DFT results

When ordered ZnSe0.5Te0.5 (space group #160) is calculated with RPBE, the volume per atom is 29 Å3/atom.
We ran MACE-MPA-0 (machine-learned potential) on O3PbZr (space group #87) and found that its volume per atom is 18 Å3/atom. In experiments on O3PbZr (Pbam), the volume is 14.27 Å³/atom (100 K, diffraction).